Calculated properties

FeSc2BaO6 [R-3, No. 148]
functional: r²SCAN+SOC
total magnetic moment per atom: 0.20 μB per atom

ICl3 [P-1], at 1 GPa
functional: HSE06+D3
volume: 29.6 Å^3/atom
measured: ICl3 (P-1) at ambient pressure: volume 30.47 Å³/atom (diffraction)

KCs2AsF6 [Fm-3m, No. 225]
functional: N12-SX
theoretical minimum direct energy gap: 6.159 eV

Ti3SrBa2O9 [Cm, No. 8], +3% shear strain between [001] and [100]
functional: r²SCAN
average nearest-neighbor distance: 2.063 angstrom
shortest Ti nearest-neighbour distance: 1.882 angstrom
longest center-to-vertex distance in the Ti coordination polyhedron: 2.129 angstrom

Sr2In3GaO8 [R-3m]
functional: r²SCAN+rVV10
remark: doubtful
harmonic mean of the directional hole effective masses: 1.901 m_e

TiTaO4 [P2/c]
functional: r²SCAN+rVV10
total magnetic moment per atom: 0.17 μB per atom

Fe2PtNiN [P4/mmm]
functional: HSE
total magnetic moment per atom: 1.29 μB per atom

Ga10N8AsP [C222, No. 21]
functional: HSE
theoretical energy band gap: 0.00 eV

MnBa2SeO6 [P4/mmm, No. 123]
functional: r²SCAN
remark: not the ground state
formation enthalpy: -2.05 eV atom⁻¹

SrGe2I6 [C2/m], +2% biaxial strain in the (001) plane
functional: LDA
volume: 37.0 Å^3/atom

NiO2 [P42/mnm, No. 136]
functional: PBEsol+DMFT
maximum dynamically screened moment of a d shell in the paramagnetic state: 0.049 Bohr magnetons
largest instantaneous d-shell magnetic moment: 1.199 Bohr magnetons

Si3C2Ge [C222], at 3 GPa
functional: r²SCAN
longest center-to-vertex distance in the Ge coordination polyhedron: 2.252 angstrom
(V − V0)/V0: -1.912 %

Ge2Bi2S5, nanosheet, on the lattice of Ge2Bi2Se5
functional: r²SCAN
effective mass of electrons: 0.16 m_e

Hg8SeTe7 [Pmm2, No. 25], -1.2% biaxial strain in the (001) plane
functional: r²SCAN
volume: 34.6 Å^3/atom

Ru6WTa5 [Immm, No. 71]
functional: SevenNet-l3i5 (machine-learned potential)
wavenumber of the lowest-lying optical phonon at the Brillouin zone centre (negative if imaginary): 31.88 cm⁻¹

HgCdSSe [P3m1, No. 156], -2.4% biaxial strain in the (0001) plane, other dimensions held
functional: PBEsol+D3(BJ)
remark: without LO-TO splitting
highest phonon wavenumber at q = 0 (without LO–TO splitting): 295 cm⁻¹